First-principles data

Rh3La2Ge (space group R-3m)
functional: r2SCAN meta-GGA
lattice constant a: 5.728 Å
lattice constant c: 12.02 Å

MgH4O2I2 (space group C2/m)
functional: HSE06 hybrid DFT
lattice constant a: 10.08 Å
lattice constant b: 9.087 Å
lattice constant c: 4.260 Å

thortveitite-type In2Ge2O7 (space group C2/m)
functional: HSE06 hybrid DFT
lattice constant a: 6.678 Å
lattice constant b: 8.843 Å
lattice constant c: 4.951 Å
β of the conventional cell: 102.6 °
expt.: a = 6.647, b = 8.773, c = 4.918 Å (300 K, X-ray diffraction, on the paper's own axes)

MoZrHfN3 (space group P-6m2), substitutional Ti impurity at the Zr site (Ti_Zr) (site 1 of 2), substituted fraction x = 1/8
functional: r2SCAN meta-GGA
lattice constant a: 3.038 Å
lattice constant c: 16.64 Å
mean distance from the doped site to its 6 nearest neighbours: 2.205 Å
change in volume per atom: -0.900 %

ZnMn6GeN2 (space group P4/mmm)
functional: r2SCAN meta-GGA
remark: doubtful
lattice constant a: 3.994 Å
lattice constant c: 7.938 Å

Ir4La2AsP3 (space group P-4m2), substitutional Si impurity at the As site (Si_As), substituted fraction x = 1/4
functional: r2SCAN meta-GGA
lattice constant a: 4.208 Å
lattice constant c: 9.774 Å
mean distance from the doped site to its 4 nearest neighbours: 2.372 Å
change in volume per atom: -0.471 %

chalcopyrite CuGaSe2 (space group I-42d), Si substituting for Ga, 25% Si
functional: r2SCAN meta-GGA
lattice constant a: 5.626 Å
lattice constant c: 11.14 Å
mean distance from the doped site to its 4 nearest neighbours: 2.461 Å
change in volume per atom: 0.943 %

LiAgAl2Se4 (space group I-4), Pb substituting for Al (site 2 of 2), 1 in 8
functional: r2SCAN meta-GGA
lattice constant a: 5.969 Å
lattice constant c: 11.09 Å
mean distance from the doped site to its 4 nearest neighbours: 2.778 Å
change in volume per atom: 3.327 %

CuFeTa4 (space group P4/mcc)
functional: r2SCAN meta-GGA
lattice constant a: 6.166 Å
lattice constant c: 4.992 Å

Zr4PtAg (space group P4/mmm), Cu substituting for Pt, 1 in 4
functional: r2SCAN meta-GGA
lattice constant a: 3.305 Å
lattice constant c: 11.31 Å
mean distance from the doped site to its 8 nearest neighbours: 2.871 Å
change in volume per atom: -0.423 %

Cd2Hg8S5Se5 (space group Cm)
functional: r2SCAN meta-GGA
lattice constant a: 30.47 Å
lattice constant b: 4.279 Å
lattice constant c: 8.558 Å

InHf2N (space group P63/mmc)
functional: r2SCAN meta-GGA
lattice constant a: 3.230 Å
lattice constant c: 14.82 Å
expt.: c = 14.74 Å (Cr2AlC type)

Sr2Zn2GeSn (space group P-6m2), Si substituting for Ge, 1 in 4
functional: r2SCAN meta-GGA
lattice constant a: 4.471 Å
lattice constant c: 9.126 Å
mean distance from the doped site to its 3 nearest neighbours: 2.545 Å
change in volume per atom: -0.280 %

MgSeO4 (space group I-4), substitutional Nb impurity at the Se site (Nb_Se), substituted fraction x = 1/8
functional: r2SCAN meta-GGA
lattice constant a: 5.412 Å
lattice constant c: 7.877 Å
mean distance from the doped site to its 4 nearest neighbours: 1.841 Å
change in volume per atom: 3.839 %

ZrHfAsP (space group P-3m1)
functional: r2SCAN meta-GGA
lattice constant a: 3.736 Å
lattice constant c: 12.63 Å

Sn3Ir2Ti3 (space group P-62m), substitutional Zr impurity at the Ti site (Zr_Ti), substituted fraction x = 1/9
functional: r2SCAN meta-GGA
lattice constant a: 7.447 Å
lattice constant c: 3.011 Å
mean distance from the doped site to its 12 nearest neighbours: 2.954 Å
change in volume per atom: 1.589 %